Computed values

| Compound | Symmetry | measured | Theory | Result |
|---|---|---|---|---|
| Ga3NAs2 | #119 | - | PBE+D3(BJ) | volume 19 Å^3/atom |
| MnPSe3 | #12 | MnPSe3 (R-3): ordered moment 4.74 μB (for Mn, 4.2 K, neutron powder diffraction) | DFT (PBE) | maximum site-projected spin moment 4.494 μB |